r²SCAN+rVV10 predicts that SnBaS3 in Pnma, orthorhombic has a minimum eigenvalue of the hole effective-mass tensor of 0.67 m_0, an effective hole mass m_h* along the direction of largest mass of 12 m_0, an abs(E_v↑ − E_v↓) of 0.00 eV and an energy separation between the highest and second-highest valence bands at the VBM k-point of 0.06 eV.
r2SCAN meta-GGA gives GaInHgS4 in I-4, tetragonal a bulk modulus of 37 GPa.
B3LYP predicts that Ta16NiBa7O48 in Cm, monoclinic (spin-paired calculation) has a volume of 15.9 Å³/atom.
r2SCAN meta-GGA gives the (231) surface of Al4Si in I4/m, tetragonal a vacuum work function of 4.23 eV.
r2SCAN meta-GGA predicts that the (11-22) surface of Tl5Ho4 in P6_3/mcm, hexagonal has a vacuum work function of 3.76 eV.
r²SCAN+rVV10 predicts that BiGa8As7 in F-43m, cubic has a calculated electronic band gap of 0.28 eV.
a hybrid's calculation of manganese's light (HSE06 ΔSCF on r²SCAN+U's structure, scaled to measurement) predicts that CdSiN2 in Pna2_1, orthorhombic has an emission energy E_em of Mn²⁺ of 2.181 eV.
the RPA on formation and cohesion (on r²SCAN's orbitals) gives Zr2GeN in P6_3/mmc, hexagonal (remark: from hcp Zr) a RPA formation energy of -1.24 eV/atom.